First-principles data

GaIn3Sb2Se4 (space group R3m) | r2SCAN+rVV10 | theoretical Eg 0.26 eV
Cs3F5Pd (space group Pnma) | r2SCAN | theoretical Eg 2.37 eV
RaSe (space group Cmcm) | HSE06 | theoretical Eg 2.84 eV
BaCN2 (barium carbodiimide) (space group Pnnm) | r2SCAN+rVV10 | theoretical Eg 3.84 eV
P2PdRb2 (space group Cmcm) | HSE06 | theoretical Eg 1.77 eV
Bi2Po2Te (space group P-3m1) | HSE06 | theoretical Eg 0.54 eV
BiCFO3 (space group Pnma) | HSE06 | theoretical Eg 4.96 eV
BH3Li (space group Pa-3) | HSE06 | theoretical Eg 7.19 eV
CaH6Si (space group R-3m) | HSE06 | theoretical Eg 2.63 eV
Ru2TaZn (space group Fm-3m) | r2SCAN | theoretical Eg 0.00 eV
HScSi (space group Cmcm) | r2SCAN | theoretical Eg 0.00 eV
BrCdF (space group P4/nmm) | G0W0 with spin-orbit coupling | theoretical Eg 3.76 eV
HfAs2Se2 (space group P-3m1) | HSE06 | theoretical Eg 0.00 eV
HfO6SnSr2 (space group P2_1/m) | r2SCAN | theoretical Eg 4.34 eV
N7Si5 (space group P-3) | r2SCAN | theoretical Eg 3.59 eV
Rb2Br3ClF2 (space group P4/nmm) | HSE06 | theoretical Eg 3.26 eV
Au3Cd4Rh (space group P4/mmm) | LDA | theoretical Eg 0.00 eV
Hg2Ge2O5 (space group C2) | HSE06 | theoretical Eg 3.69 eV
Nb2O5 (space group Imm2), no spin | r2SCAN | theoretical Eg 2.38 eV [lab value: Nb2O5 (phase not stated): band gap = 3.4 eV (n-type)]
Br2Pt3SSe (space group Imm2) | HSE06 | theoretical Eg 1.56 eV
AlHg2PSe2 (space group Cmc2_1) | HSE06 | theoretical Eg 1.42 eV
Y2O2Te (space group I4/mmm) | DD-r2SCANH with spin-orbit coupling | theoretical Eg 2.16 eV
Mo3O8Zn2 (space group P2_13) | HSE06 | theoretical Eg 2.24 eV [lab value: Mo3O8Zn2 (polar hexagonal A2Mo3O8 (kamiokite type), P63mc): band gap = 1.75 eV (single crystal, optical transmittance)]
α-beryllium dichloride | r2SCAN+D3 | theoretical Eg 7.06 eV
MgB4O7 (magnesium tetraborate) (space group R-3) | HSE06 | theoretical Eg 7.55 eV
N2SeZr2 (space group P6_3/mmc) | DD-r2SCANH with spin-orbit coupling | theoretical Eg 1.23 eV
delafossite AgLuO2 | DD-r2SCANH with spin-orbit coupling | theoretical Eg 4.12 eV
Ge2SiO4(BO3) (space group P1) | DD-RSH-CAM with spin-orbit coupling | theoretical Eg 7.31 eV
AgTe3TlZr (space group Cmc2_1) | r2SCAN | theoretical Eg 0.55 eV
HfOS (hafnium oxysulfide) (space group R-3m) | HSE06 | theoretical Eg 3.40 eV
FO3Rb2V (space group Cm) | r2SCAN | theoretical Eg 3.32 eV
GeIrP (space group Pmn2_1) | HSE06 | theoretical Eg 0.48 eV